DFT results

Formula	Space group	Theory	Remark	Highest zone-center phonon [cm⁻¹]	experimental value
NbTeS4	P-1	r²SCAN+rVV10	without LO-TO splitting	544	-
Ag2C2O5	P1	DFT-r2SCAN	without LO-TO splitting	1685	-
Pb5I2F8	R3m	r²SCAN+rVV10	has imaginary modes; without LO-TO splitting	387	-
ordered Mg0.5Hg0.5SiAs2	I-4	DFT-r2SCAN	without LO-TO splitting	388	-
Bi2OF4	C2/c	DFT-r2SCAN	without LO-TO splitting	515	-
Ba3MgRhO6	R-3c	PBEsol+U	without LO-TO splitting	589	-
NiSi64	P-43m	DFT-r2SCAN	has imaginary modes; without LO-TO splitting	515	-
SrBiAlS4	P21/m	r²SCAN+rVV10	has imaginary modes; without LO-TO splitting	490	-
BaTaO3	Pm-3m	DFT-r2SCAN	without LO-TO splitting	552	-
CuCrTeO6	P42nm	PBEsol+U	has imaginary modes; without LO-TO splitting	743	-
CdO	I4/mcm	DFT-r2SCAN	without LO-TO splitting	502	CdO (rocksalt, Fm-3m): highest zone-centre phonon = 262 cm⁻¹ (infrared measurements)
KBiP2S6	P21	DFT-r2SCAN	without LO-TO splitting	664	-
NiSnF6	R-3	r²SCAN+U	without LO-TO splitting	618	-
Mg3Ta2O8	C2/c	DFT-r2SCAN	without LO-TO splitting	838	-
PbIBr	Pnma	r²SCAN+rVV10	without LO-TO splitting	135	-
BaAs2O6	C2/c	DFT-r2SCAN	without LO-TO splitting	925	-
β-V2O(PO4)	I41/amd	r²SCAN+U	has imaginary modes; without LO-TO splitting	1059	-
AgFeV2O7	P-1	r²SCAN+U	without LO-TO splitting	970	-
Gd6OsO12	R-3	DFT-r2SCAN	without LO-TO splitting	730	-
ZnTi2O2(PO4)2	Fdd2	DFT-r2SCAN	without LO-TO splitting	1200	-
Li2ZnSiO4	Pmn21	DFT-r2SCAN	without LO-TO splitting	926	-
BaSrCoF6	P-31c	PBEsol+U	without LO-TO splitting	414	-
ZrNbO4	I41md	DFT-r2SCAN	has imaginary modes; without LO-TO splitting	709	-
ordered Ga0.125Al0.875N	Cm	DFT-r2SCAN	without LO-TO splitting	755	-
LaB5O9	P21/c	DFT-r2SCAN	without LO-TO splitting	1453	-
Ba2La2O5	Pnma	DFT-r2SCAN	without LO-TO splitting	570	-
Ca2CrWO6	P-1	r²SCAN+U	has imaginary modes; without LO-TO splitting	845	-
YRuO4	P21/c	DFT-r2SCAN	without LO-TO splitting	759	-
CdIn2GeAs4	I-42m	r²SCAN+rVV10	without LO-TO splitting	258	-
K(NH3)2NH2	C2221	r²SCAN+rVV10	without LO-TO splitting	3475	-
AlNbO4	C2/m	DFT-r2SCAN	without LO-TO splitting	1034	-
Zn4MnS5	P3m1	DFT-r2SCAN	without LO-TO splitting	345	-